DFT results

tetragonal rubidium strontium gold telluride (RbSrAuTe) in P4/mmm was studied in r²SCAN, where its ΔEf equals -1.07 eV per atom. Within r²SCAN+U, PdTi2O6 in P42/mnm is found to have a net spin moment of 0.00 Bohr magnetons per atom. YBi14MoAs8S12 in Cm was studied in r²SCAN+rVV10, where its calculated band-gap energy equals 0.57 eV. Within r²SCAN, rhombohedral Li3SiS(0001) in R-3m is found to have an E_vac − E_VBM of 2.51 eV. A neutral V_N center in monoclinic Th16CoNi14CuN32 in Cm was studied in r²SCAN, where its net moment change per monovacancy (ΔM_vac) equals -0.07 Bohr magnetons. calcite LuBO3(10-14) was studied in r²SCAN, where its specific surface energy equals 0.99 J/m^2. monoclinic copper nickel telluride (Cu14Ni2Te15) in Pm was studied in r²SCAN, where its highest magnetic moment on any atom equals 0.66 Bohr magnetons, its saturation magnetisation μ_0M_s equals 0.00 T, its spin polarization ratio at the Fermi energy (absolute value) equals 0.00 % and its magnetic energy difference ΔE = E_other − EFM (lowest-energy other order) equals -6 meV per magnetic atom. monoclinic Y2GeSi(2 1 0) in P21/m was studied in r²SCAN, where its vacuum work function equals 3.65 eV. The (201) surface of CuBe11Se12 in Fdd2 was studied in r²SCAN (remark: perhaps lowered by a distortion), where its specific surface energy equals 0.17 J/m^2. Within HSE06, tetragonal osmium tungsten oxide (OsW11O36) in P4mm is found to have an average volume per atom of 13.8 A^3/atom. Within DD-r²SCANH with spin-orbit coupling, monoclinic Zn2Hg2Se3S in Pc is found to have a calculated band-gap energy of 1.28 eV. A (0 2 1) slab of orthorhombic yttrium indium sulfide (YInS3) in Pnma was studied in r²SCAN, where its specific surface energy equals 0.65 J/m^2. tetragonal sodium beryllium oxide (Na2Be5O6) in P-4m2 was studied in a fit to the RPA's screening (on r²SCAN's bands), where its inverse screening length equals 1.45 Å⁻¹. rhombohedral BiPbKTeO6 in R-3 was studied in r²SCAN, where its net spin moment equals 0.00 Bohr magnetons per atom. trigonal barium lutetium hafnium sulfide (BaLu2Hf4S12) in P-3 was studied in r²SCAN+rVV10, where its average volume per atom equals 25.5 A^3/atom. Within r²SCAN+rVV10, cubic Sb3TeSe3 in I-43m is found to have a G-modulus of 12 GPa and a Young's modulus of 31 GPa. tetragonal potassium zinc hydride (K3ZnH5) in I4/mcm was studied in r²SCAN, where its energy gain upon hole self-trapping equals 0.57 eV and its depth of the in-gap state of the self-trapped hole equals 1.43 eV. trigonal rubidium lithium scandium oxide (RbLi2Sc3O6) in P-3m1 (gap: HSE06) was studied in the Bethe-Salpeter equation (on r²SCAN's bands, from HSE06's gap), where its E_opt (lowest bright exciton, band gap from HSE06) equals 4.99 eV. A H_i center in tetragonal intermetallic Au2InAl2Sn in P-4m2 was studied in r²SCAN, where its interstitial hydrogen binding energy equals -1.09 eV, its relaxation volume of one H interstitial equals 8.5 Å3 and its net spin moment change of the simulation cell after inserting one hydrogen atom equals 0.00 Bohr magnetons. monoclinic YCI in C2/m was studied in r²SCAN+D4, where its average volume per atom equals 24.9 A^3/atom. Measurements on YCI (C2/m) find a volume of 24.03 Å³/atom (diffraction). monoclinic iron cobalt nickel silicide (Fe5Co9NiSi5) in P21 was studied in r²SCAN, where its average volume per atom equals 11.0 A^3/atom. Within r²SCAN+rVV10, TlSc3(BO3)4 in R32 is found to have a ρ of 4.46 g cm⁻³, an E_hull (compound itself excluded from the hull) of 28 meV/atom and an atomization energy per atom of 6.62 eV per atom. Within r²SCAN, orthorhombic intermetallic ZrMnAl in Imma is found to have an average volume per atom of 17.4 A^3/atom. Within r²SCAN, the (11-2) surface of TiSi2O6 in C2/c is found to have a specific surface energy of 1.44 J/m^2.